Computed values

SO2 (P21), at 1 GPa by LDA => computed E_g 2.4 eV
Cs2SnPbSe6 (P1), +2% biaxial strain in the (001) plane by OFR2 => computed E_g 0.5 eV
Ta2WVTe8 (P3m1), +0.8% biaxial strain in the (0001) plane by r²SCAN+rVV10 => computed E_g 0.0 eV
Bi2Ba5OSe (P4/mmm), on the lattice of Ba5Bi2OTe by HSE06 => computed E_g 1.1 eV
Dy2O2Se (P-3m1) by HSEsol => computed E_g 0.0 eV
ordered Si0.5Ge0.5O2 (P-3m1) by DD-r²SCANH => computed E_g 7.0 eV
CaBa2B6O12 (R-3) by r²SCANh => computed E_g 6.5 eV [measured: optical gap = 6.97 eV (single crystal, UV transmission cutoff)]
ZnScMg (P4/nmm) by LDA => computed E_g 0.0 eV
Ca3AlNSb2 (Immm) by PBEsol => computed E_g 0.0 eV
silver aluminate (AgAlO2) (R-3m), on the lattice of AgGaO2 by MN12-SX => computed E_g 2.8 eV [measured: unstrained AgAlO2 (R-3m): optical gap = 3.6 eV (powder, diffuse reflectance)]
Fe3Co3Pd2 (P4mm), at 3 GPa by TM => computed E_g 0.0 eV
Sn2ZnNiU2 (P-6m2), +1% biaxial strain in the (0001) plane by vdW-DF-cx => computed E_g 0.0 eV